With SCAN, we obtain for tetragonal HfWO4 (P4/mmm, No. 123) (uniaxial [001] strain of +1.5%) a computed bandgap energy of 0.00 eV.
Experiment gives SnSSe (alloy, P-3m1) a band gap of 1.59 eV (nanostructure, diffuse reflectance). Calculations on SnSSe (Cm) (-1% biaxial strain in the (001) plane) with r2SCAN+D3(BJ) (remark: doubtful: the k-points may have missed a band edge, or a crossing of bands) yield a computed bandgap energy of 1.06 eV.
With SCAN, we obtain for trigonal InGa3Al2N6 (P3m1, No. 156) a computed bandgap energy of 1.34 eV.
Calculations on orthorhombic LaYAl2O6 (Imm2, No. 44) with GW (G₀W₀@PBE) yield a computed bandgap energy of 6.07 eV.
Calculations on hexagonal PbZnSe2 (P-6m2, No. 187) with HSE06 hybrid DFT yield a computed bandgap energy of 0.66 eV.
With DFT-LDA, we obtain for orthorhombic GaAlAs2 (Pmc2_1, No. 26) a computed bandgap energy of 1.02 eV.
Calculations on trigonal MoNb5CN5 (P3m1, No. 156) (at p = 8 GPa) with DFT-LDA yield a computed bandgap energy of 0.00 eV.
With LAK, we obtain for tetragonal Mo2Al (I4/mmm, No. 139) a computed bandgap energy of 0.00 eV.